Calculations on ReO3-type AlF3 (uniaxial strain ε = -1.5% along [001]) with DFT-PBEsol (remark: without LO-TO splitting) yield a top zone-centre optical mode of 730 cm⁻¹.
Calculations on ZnTiO3 in Pm-3m (at 8 GPa) with DFT-PBEsol yield a lowest zone-centre optic mode frequency (negative when imaginary) of -360.2 cm⁻¹.
Calculations on HfSiC2 in P63mc with DFT-PBE yield an electron effective mass m* of 0.34 m_0.
Calculations on α-LiAlO2 with PBE+D4 yield a cell volume per atom of 8.0 A^3/atom. In the lab, LiAlO2 (P41212) shows a volume of 10.52 Å³/atom (diffraction).
With DFT-r2SCAN, we obtain for hexagonal BN a calculated smallest valence-to-conduction band gap at the same k-point of 4.188 eV. In the lab, BN (hexagonal (layered), P63/mmc) shows a smallest direct gap of 6.42 eV (film, 300 K, photocurrent excitation spectroscopy).
Calculations on TiO2 in P6_222 with optB88-vdW yield a cell volume per atom of 19.9 A^3/atom. As measured, TiO2 (P42/mnm) has a volume of 10.40 Å³/atom (diffraction).
With DFT-HSE06, we obtain for Ti2CO2 in I-4m2 (P = 9 GPa) a calculated smallest valence-to-conduction band gap at the same k-point of 1.567 eV.
Calculations on a sheet of Ge2PBr (-2% biaxial strain in its plane) with MACE-MPA-0 (machine-learned potential) (remark: without LO-TO splitting) yield a top zone-centre optical mode of 360 cm⁻¹.
Calculations on Ti4NbN5 in R-3m with WC (remark: doubtful: it includes the strain energy of another functional's geometry) yield a heat of formation of -2.05 eV/atom.
Calculations on ordered ZnSe0.5Te0.5 in P3m1 (+2% (10-10) biaxial strain) with DFT-PBE yield a calculated energy gap of 0.26 eV. Experimentally, unstrained ZnSe0.5Te0.5 (alloy, F-43m) has a band gap of 2.3 eV.
Calculations on L10 AuAg in P4/mmm ((100) biaxial strain, ε_∥ = +1%, ε_⊥ = 0) with revTPSS yield a DOS within ~0.2 eV of E_F of 0.251 states/eV per atom and an average band velocity magnitude at E_F of 11.44 10⁵ m/s.
With DFT-PBE, we obtain for Fe3Sn in Fm-3m a magnetization M of 1.64 μ_B/atom. In the lab, Fe3Sn (P63/mmc) shows a saturation moment per atom of 1.7 μB (single crystal, 2 K, SQUID magnetometry).